1. Al3NbO6 (R3m): HSE06 calculated band gap 2.5 eV
2. TlRe3Se4Cl2 (P-1): r2SCAN+rVV10 formation energy -0.7 eV/atom
3. GeAsSe (Pnna): r2SCAN volume 27 Å³/atom; vs measured: volume 24.94 Å³/atom (diffraction)
4. TmRh4Al (I4/mmm): r2SCAN (remark: 4f levels left out) calculated band gap 0.0 eV
5. Ni3B (Pnma): r2SCAN root-mean-square Fermi velocity 2.62 10⁵ m/s
6. CsRbAu (Cmcm), wavelength: 555, thickness: 200: PBEsol, for the best-conducting or the mean polarisation (remark: above a zero of ε1 at 0.77 eV that is too damped to count) energy of the lowest plasmon for the best-conducting or the mean polarisation 4.15 eV
7. 4H-SnSe2: r2SCAN+rVV10 density-of-states mass of the electrons 0.70 mₑ, electron mass in the lightest direction 0.29 mₑ, electron mass in the heaviest direction 0.37 mₑ, electrons' distance to the next band at their edge 0.48 eV, density-of-states mass of the holes 6.15 mₑ, hole mass in the lightest direction 1.08 mₑ; vs measured: SnSe2 (trigonal, P-3m1): electron mass 0.4 m_e
8. ScZrCuZn (F-43m): r2SCAN largest atomic moment 0.35 μB, magnetisation 0.18 T, size of the spin polarisation at Fermi level 5 %, lead of parallel spins over the best other order 20 meV per magnetic atom
9. NaLiMg2As2 (P63mc): r2SCAN+rVV10 formation energy -0.8 eV/atom
10. OsReO6 (P4/mmm): r2SCAN volume 13 Å³/atom
11. IrPS (Pca21): a calculation of effective masses (r2SCAN on HSE06's structure, without spin-orbit coupling) distance from the holes' edge to the other spin's 0.00 eV
12. NaZnP (P4/nmm): r2SCAN electronic permittivity 7.87, lowest optical vibration 117 cm⁻¹, highest vibration at Γ, with the longitudinal shift 320 cm⁻¹, frequency of Na in step with its own copies 155 cm⁻¹
13. BaAu5 (P6/mmm): PBEsol, Reuss's bound at 300 K Reuss bulk modulus at 300 K by PBEsol 92 GPa
14. ScTiRuB2 (Pmc21): PBEsol volume 12 Å³/atom
15. ScZr2ON2 (I4/mmm): PBEsol phonon-limited resistivity at 300 K along the best direction 11.61 μΩ cm, ratio of the highest to the lowest resistivity by direction 4.18, resistivity at 300 K of a square wire 8 nm wide 20.6 μΩ cm
16. KBO2 (R-3c): r2SCAN net magnetic moment 0.0 μB/atom
17. Si2H2S (Cmcm): r2SCAN+rVV10 density 1.67 g/cm³, energy above competing phases 87 meV/atom, cohesive energy 3.63 eV/atom
18. SnSbTe2Cl (R3m): r2SCAN+rVV10 net magnetic moment 0.0 μB/atom
19. AgSbI4 (P2/c): r2SCAN+rVV10 density 5.45 g/cm³, energy above competing phases 22 meV/atom, cohesive energy 2.28 eV/atom
20. BaP3 (C2/m): r2SCAN+rVV10 static dielectric constant 14
21. Ta2ReS6 (Cm): rev-vdW-DF2 formation energy -1.0 eV/atom
22. Cd3Ti4S8Cl6 (C2/m): r2SCAN+D4 formation energy -1.4 eV/atom
23. Na3SbTe4 (I-43m): r2SCAN+rVV10 net magnetic moment 0.0 μB/atom
24. Ga2SiO5 (P-1): an optimally tuned hybrid (PBE-based, with a spin-orbit correction) calculated excess of the least direct gap over the band gap, by the optimally tuned hybrid 0.06 eV